Simulation summary

We ran DFT-PBEsol on chalcopyrite BeGeP2 (temperature: 300) and found that its κ_L along the c axis at 300 K from the phonon BTE with PBEsol is 58.09 W/(m·K).
We ran DFT-PBEsol on MgRh2TiO6 (R3) (temperature: 300) and found that its κ_L along the c axis at 300 K from the phonon BTE with PBEsol is 17.80 W/(m·K).
When c-BAs (temperature: 300) is calculated with DFT-PBEsol, the κ_L along the c axis at 300 K from the phonon BTE with PBEsol is 1245.94 W/(m·K). In the lab, it shows a thermal conductivity of 1200 W/(m K) (300 K).
We ran DFT-PBEsol on tetragonal SiS2 (temperature: 300) and found that its κ_L along the c axis at 300 K from the phonon BTE with PBEsol is 11.80 W/(m·K).